Computed values

At the PBEsol level, BaCuBiAs in P4/nmm shows an a of 4.360 angstrom, a c lattice constant of 11.22 angstrom, a ρ of 7.549 g/cm^3, a mean nearest-neighbour distance of 2.852 angstrom and a smallest interatomic separation of 2.491 angstrom.

According to r2SCAN, Sb substituting for Hg in Cu2HgSiSe2Te2 in Fmm2 (1 in 4) has an a of 8.687 angstrom, a b of 8.480 angstrom, a c lattice constant of 11.07 angstrom, an average bond length at the dopant site (4 nearest neighbors) of 2.890 angstrom and a relative change in volume per atom of 0.835 %.

According to PBEsol, In_Al (site 2 of 2) in intermetallic VFe4Al3 in P4/mmm (1 of 12 replaced) has an a of 2.847 angstrom, a c lattice constant of 11.47 angstrom, an average bond length at the dopant site (8 nearest neighbors) of 2.576 angstrom and a relative change in volume per atom of 1.869 %.

At the r2SCAN level, Sn_V in L12 Rh3V (1 of 8 replaced) shows an a of 3.793 angstrom, an average bond length at the dopant site (12 nearest neighbors) of 2.753 angstrom and a relative change in volume per atom of 1.498 %.

At the r2SCAN level, a sheet of WMoS3Se shows an a of 3.219 angstrom, a b of 5.567 angstrom, a mean nearest-neighbour distance of 2.423 angstrom, a vertical distance between the top and bottom atoms of 3.263 angstrom and a mean S–neighbor distance (3 nearest neighbors) of 2.409 angstrom.

At the r2SCAN level, Ga_Zn in chalcopyrite ZnSiN2 (1 of 10 replaced) shows an a of 4.450 angstrom, a c lattice constant of 8.341 angstrom, an average bond length at the dopant site (4 nearest neighbors) of 2.002 angstrom and a relative change in volume per atom of 0.958 %.

At the PBEsol level, O_S in Ag2BaSiSTe3 in P1 (1 of 4 replaced) shows an a of 6.274 angstrom, a b of 6.692 angstrom, a c lattice constant of 6.833 angstrom, an average nearest-neighbor distance at the doped site of 1.614 angstrom and a relative change in volume per atom of -1.215 %.

According to r2SCAN, the zirconium oxide Zr4O in R-3 has an a of 5.653 angstrom and a c lattice constant of 31.12 angstrom.

At the PBEsol level, As_S in Cd2Mg2STe3 in Pm (1 of 4 replaced) shows an a of 7.713 angstrom, a b of 4.443 angstrom, a c lattice constant of 7.736 angstrom, an average bond length at the dopant site (4 nearest neighbors) of 2.596 angstrom and a relative change in volume per atom of 0.484 %.

According to r2SCAN, Al_Si in rhodium silicide Rh2Si in Pnma (1 of 8 replaced) has an a of 5.389 angstrom, a b of 3.943 angstrom, a c lattice constant of 7.432 angstrom, an average bond length at the dopant site (10 nearest neighbors) of 2.607 angstrom and a relative change in volume per atom of 0.147 %.

According to r2SCAN, intermetallic Mg4IrRh3 in R-3m has an a of 4.371 angstrom and a c lattice constant of 21.41 angstrom.

According to r2SCAN, CaIrNi in C2/m has an a of 8.976 angstrom, a b of 5.190 angstrom and a c lattice constant of 5.135 angstrom.

According to r2SCAN, Zn substituting for Ni (site 2 of 2) in ScSbNi2O6 in R3 (1 in 8) has an a of 5.174 angstrom, a c lattice constant of 14.07 angstrom, an average bond length at the dopant site (6 nearest neighbors) of 2.150 angstrom and a relative change in volume per atom of 0.418 %.

At the r2SCAN level, Ta2BP in P6_3/mmc shows an a of 3.336 angstrom and a c lattice constant of 11.59 angstrom.

Experimentally, ZnCu2GeS4 (I-4) has a = 5.342, c = 10.51 Å (X-ray diffraction). At the r2SCAN level, kesterite-type ZnCu2GeS4 shows an a of 5.310 angstrom and a c lattice constant of 10.52 angstrom.

According to r²SCAN+D3(BJ), Re_W (next to 1 S and 5 Se) in W3TaS3Se5 in P1 (1 of 6 replaced) has an a of 3.279 angstrom, a b of 5.681 angstrom, a c lattice constant of 12.93 angstrom, an average bond length at the dopant site (6 nearest neighbors) of 2.496 angstrom and a relative change in volume per atom of -2.159 %.

According to r2SCAN, RbH2OF in Pnma has an a of 7.989 angstrom, a b of 4.172 angstrom and a c lattice constant of 8.289 angstrom.

According to PBEsol, Mn_Fe in intermetallic FeRhPdZn in F-43m (1 of 8 replaced) has an a of 5.976 angstrom, an average bond length at the dopant site (8 nearest neighbors) of 2.614 angstrom and a relative change in volume per atom of 0.290 %.

At the r2SCAN level, Al substituting for Si in CaRuPtSi2 in I-4m2 (1 in 10) shows an a of 4.113 angstrom, a c lattice constant of 10.06 angstrom, an average bond length at the dopant site (5 nearest neighbors) of 2.485 angstrom and a relative change in volume per atom of 1.047 %.

According to r2SCAN, Ruddlesden-Popper Fe2Sr3O6 (remark: not the ground state) has an a of 3.893 angstrom, a c lattice constant of 19.96 angstrom, a ρ of 5.166 g/cm^3, a mean nearest-neighbour distance of 2.090 angstrom and a smallest interatomic separation of 1.894 angstrom.

At the r2SCAN level, Sn2GeSi in P63mc shows an a of 4.257 angstrom and a c lattice constant of 14.28 angstrom.

At the r2SCAN level, NbTi4CN4 in R3m shows an a of 3.025 angstrom and a c lattice constant of 37.33 angstrom.

According to r2SCAN, Ge3SiC in Cm has an a of 12.03 angstrom, a b of 3.671 angstrom, a c lattice constant of 9.007 angstrom and a cell angle beta (conventional cell) of 119.0 degrees.

According to r2SCAN, Ge substituting for W in ZnWO4 in P2/c (1 in 4) has an a of 4.629 angstrom, a b of 5.705 angstrom, a c lattice constant of 4.935 angstrom, an average bond length at the dopant site (6 nearest neighbors) of 1.896 angstrom and a relative change in volume per atom of -0.880 %.

At the r2SCAN level, intermetallic Mg2YPd4Zn in R-3m shows an a of 4.521 angstrom and a c lattice constant of 22.89 angstrom.

At the r2SCAN level, Hf_Ti (site 2 of 2) in intermetallic Ti2AgAl3 in P3m1 (1 of 8 replaced) shows an a of 2.944 angstrom, a c lattice constant of 13.55 angstrom, an average bond length at the dopant site (12 nearest neighbors) of 2.918 angstrom and a relative change in volume per atom of 1.573 %.

At the r2SCAN level, In8P5Sb3 in Cm shows an a of 28.57 angstrom, a b of 4.346 angstrom and a c lattice constant of 7.525 angstrom.

At the r2SCAN level, Pb_Sn in gold tin indium selenide AuSnInSe3 in Cmcm (1 of 6 replaced) shows an a of 4.018 angstrom, a b of 14.40 angstrom, a c lattice constant of 10.76 angstrom, an average bond length at the dopant site (6 nearest neighbors) of 3.019 angstrom and a relative change in volume per atom of 0.598 %.

At the r2SCAN level, Hf_In in InTi2N MAX phase (dopant: Hf, 12.5%) shows an a of 3.060 angstrom, a c lattice constant of 14.14 angstrom, an average bond length at the dopant site (12 nearest neighbors) of 3.034 angstrom and a relative change in volume per atom of 0.186 %.

According to r2SCAN, Ge_As (next to 4 Ga) in AlGa4P3As2 in Cm (1 of 6 replaced) has an a of 13.05 angstrom, a b of 3.894 angstrom, a c lattice constant of 9.615 angstrom, an average bond length at the dopant site (4 nearest neighbors) of 2.421 angstrom and a relative change in volume per atom of 0.137 %.

According to HSE06, Na_Ba in barium tungsten oxide Ba3W2O9 in R-3c (1 of 6 replaced) has an a of 10.16 angstrom, a c lattice constant of 14.31 angstrom and a relative change in volume per atom of 1.720 %.

According to r2SCAN, Fe_Pd (site 2 of 3) in vysotskite (PdS) in P4_2/m (1 of 16 replaced) has an a of 6.456 angstrom, a c lattice constant of 6.643 angstrom and a relative change in volume per atom of -0.446 %.